Simulation summary

Crystal  Space group  System  expt.  Functional  Remark  Result
FeCoGa  I4mm  neutral iron vacancy (V_{Fe}), 27-atom cell, from the pure elements  -  r²SCAN  doubtful  defect formation enthalpy ΔH_f 0.9 eV
ScAlGe  -  (100)-cut slab, about 8 Å thick (on the ordered crystal's own axes), with In for the outermost Al  -  HSE  -  vacuum work function 3.2 eV
MgSc2Ge2  P4/mbm  (100) face, 13.9 Å film  -  r2SCAN+D3(BJ)-ATM  -  density of electronic states g(E) within roughly 0.2 eV on either side of the Fermi level 0.351 states/eV per atom
Sr2PdAg  P21/m  (010) surface, 6.9 Å film  -  GGA-PBEsol  -  surface energy σ 0.7 J/m²
ordered In0.8Ga0.2As0.6Sb0.4  Cm  neutral antimony vacancy (V_{Sb}) (next to 1 Ga and 3 In), 30-atom cell  -  HSE  -  calculated HOMO-LUMO gap 0.000 eV
orthorhombic CdSnO3  -  tantalum-for-tin substitution (Ta_{Sn}), 25% Ta  undoped CdSnO3 (Pnma): band gap = 3.0 eV (powder)  LDA  -  calculated widest gap in the density of states around E_F 1.202 eV; calculated HOMO-LUMO gap 0.000 eV
ordered SrAuP0.5As0.5  P-6m2  (11-20) face, 6.6 Å film  -  GGA-PBEsol  -  surface energy σ 0.9 J/m²
LaAlS3  R-3c  -  -  HSE  -  calculated band gap E_g 2.2 eV